Computed values

intermetallic TiRh<sub>7</sub> (Fm-3m) (+1% biaxial strain in the (001) plane) was studied in r²SCAN, where its frequency of the lowest Γ-point optical mode (negative values denote imaginary frequencies) equals 112.8 cm⁻¹. intermetallic ZrPt<sub>2</sub>Cu (I4/mmm) (on the lattice of TiPt2Cu) was studied in LDA (VWN), where its density of electronic states g(E) within roughly 0.2 eV on either side of the Fermi level equals 0.348 states/eV per atom and its average Fermi velocity equals 5.955 10⁵ m/s. Within optB88-vdW, AsGa<sub>2</sub>In<sub>2</sub>NP<sub>2</sub> (Pmm2) (remark: doubtful: it includes the strain energy of another functional's geometry) is found to have a ΔE<sub>mix</sub> vs. Pmm2 In<sub>4</sub>NP<sub>2</sub>As and Pmm2 Ga<sub>4</sub>NP<sub>2</sub>As of 42.86 meV per atom. Within HSE03, ordered PbGe<sub>0.5</sub>Sn<sub>0.5</sub> (P3m1) (-1.6% biaxial strain in the (0001) plane) is found to have a density of electronic states g(E) within roughly 0.2 eV on either side of the Fermi level of 0.130 states/eV per atom and a half-trace of the in-plane stress tensor (compression negative) of -1.379 GPa. Within DD-PBE0+SOC, Y2B2O4SeS (Cm) is found to have a calculated energy band gap of 4.30 eV. ordered Ga<sub>0.5</sub>Al<sub>0.5</sub>N (P4/nmm) (+1.6% biaxial strain in the (001) plane) was studied in TASK, where its calculated energy band gap equals 3.31 eV. ordered Sr<sub>0.5</sub>Ca<sub>0.5</sub>YAu<sub>2</sub>Zn<sub>2</sub> (C2/m) (+2.4% biaxial strain in the (001) plane) was studied in r²SCAN, where its lattice parameter a equals 17.39 Å, its length of lattice vector b equals 4.629 Å, its c equals 7.717 Å, its crystallographic density D<sub>x</sub> equals 8.231 g/cc, its mean nearest-neighbor separation equals 2.773 Å and its shortest Zn–neighbor distance in the first coordination shell equals 2.581 Å. Within CHGNet 0.3.0 (machine-learned potential), CoSn2 (I4/mcm) (+1.5% uniaxial strain along [110]) (remark: without LO-TO splitting) is found to have a highest Γ-point phonon frequency of 113 cm⁻¹. Within HISS+SOC, intermetallic Pd<sub>4</sub>Zn<sub>3</sub>Al (I4/mmm) is found to have a density of electronic states g(E) within roughly 0.2 eV on either side of the Fermi level of 0.261 states/eV per atom. SrCa<sub>2</sub>N<sub>2</sub> (strontium calcium nitride) (P-3m1) was studied in SevenNet-l3i5 (machine-learned potential), where its average volume per atom equals 18.9 Å3/atom. Tl<sub>2</sub>Li<sub>3</sub>I<sub>5</sub> (thallium lithium iodide) (C2/m) was studied in GGA-PBEsol, where its aggregate shear-wave velocity V<sub>S</sub> equals 1.148 km s⁻¹ and its θ<sub>D</sub> from elastic constants equals 119.9 K. Within GGA-PBEsol, ordered Ga<sub>0.2</sub>Al<sub>0.8</sub>Sb<sub>0.2</sub>As<sub>0.8</sub> (Imm2) (at 6 GPa) (remark: doubtful) is found to have a static dielectric constant ε<sub>0</sub> of 12.0. Within r2SCAN-L, intermetallic NbAgCu<sub>4</sub> (F-43m) is found to have an average volume per atom of 13.6 Å3/atom. calcite-type BGaO<sub>3</sub> (+1.6% uniaxial strain along [0001]) was studied in GLLB-SC, where its calculated energy band gap equals 6.61 eV. AcHNaSb (P-6m2) was studied in rVV10, where its m<sub>e</sub>* equals 0.26 m0. Ba<sub>2</sub>TiMnSe<sub>6</sub> (barium titanium manganese selenide) (P-3m1) (+0.75% biaxial strain in the (0001) plane) was studied in HSE (remark: not the ground state), where its net magnetic moment μ equals 0.30 μB/atom. Within PBEsol+D3(BJ), AgGa5Te8 (P-42m) (remark: doubtful: it includes the strain energy of another functional's geometry) is found to have a ΔE<sub>f</sub> of -0.18 eV/atom. intermetallic Zr<sub>6</sub>AuSn (Pm-3) was studied in r2SCAN+SOC (remark: doubtful: it includes the strain energy of another functional's geometry), where its ΔE<sub>f</sub> equals -0.43 eV/atom. Within GGA-PBEsol, intermetallic MnCoNi<sub>3</sub> (Cm) is found to have a ΔE<sub>f</sub> of 0.01 eV/atom. Within rVV10, Ti2SnS3Se3 (P3m1) is found to have a calculated energy band gap of 0.00 eV. ordered Cs<sub>0.5</sub>Rb<sub>0.5</sub>TlHgS<sub>2</sub> (P2) was studied in PET-OMAD-S (machine-learned potential), where its ΔE<sub>f</sub> equals -0.54 eV/atom. intermetallic ScAgAl (Amm2) was studied in r²SCAN, where its lattice parameter a equals 3.203 Å, its length of lattice vector b equals 4.512 Å, its c equals 7.804 Å, its crystallographic density D<sub>x</sub> equals 5.294 g/cc, its mean nearest-neighbor separation equals 2.752 Å and its mean Al–neighbor distance (3 nearest neighbors) equals 2.603 Å. tetragonal OPb (-1.5% uniaxial strain along [001]) was studied in DD-PBE0, where its calculated energy band gap equals 1.94 eV. Experimentally, unstrained OPb (litharge (α, tetragonal), P4/nmm) has a band gap of 1.9 eV. MnPtO<sub>4</sub> (manganese platinum oxide) (I4<sub>1</sub>md) was studied in GGA-PBEsol (remark: not the ground state), where its average volume per atom equals 10.0 Å3/atom. MgCdSSe (P3m1) (at 6 GPa) was studied in TASK, where its m<sub>e</sub>* equals 0.25 m0. ordered Hg<sub>0.5</sub>Zn<sub>0.5</sub>SnS<sub>2</sub> (C2/m) was studied in HSE, where its calculated minimum direct energy gap equals 1.659 eV and its directionally averaged hole effective mass (harmonic mean) equals 0.332 m0. Cu<sub>2</sub>ZnSnS<sub>4</sub> (copper zinc tin sulfide) (I-42m) (+2.25% uniaxial strain along [100]) was studied in LDA (remark: without LO-TO splitting), where its highest Γ-point phonon frequency equals 347 cm⁻¹. In the lab, unstrained Cu2ZnSnS4 (I-4) shows a highest zone-centre phonon of 352 cm⁻¹ (single crystal, polarised Raman scattering). Within HSE, GePt<sub>3</sub>Si<sub>2</sub>TiZr<sub>2</sub> (Imm2) (+0.75% shear strain between [010] and [001]) is found to have a calculated energy band gap of 1.67 eV. Within r2SCAN+rVV10, ordered HgSi<sub>0.25</sub>Ge<sub>0.75</sub>Te (P3m1) (remark: doubtful: two programs disagree under rVV10) is found to have a c of 5.432 Å. Within r²SCAN, ordered ZnGe<sub>0.5</sub>Si<sub>0.5</sub>Sb<sub>0.5</sub>P<sub>1.5</sub> (P1) (remark: doubtful) is found to have a static dielectric constant ε<sub>0</sub> of 13.3. Ca2NI (P63/mmc) was studied in r2SCAN+D3(BJ)-ATM, where its average volume per atom equals 22.4 Å3/atom. RuNiP (ruthenium nickel phosphide) (P-62m) was studied in r²SCAN (remark: without LO-TO splitting), where its highest Γ-point phonon frequency equals 418 cm⁻¹.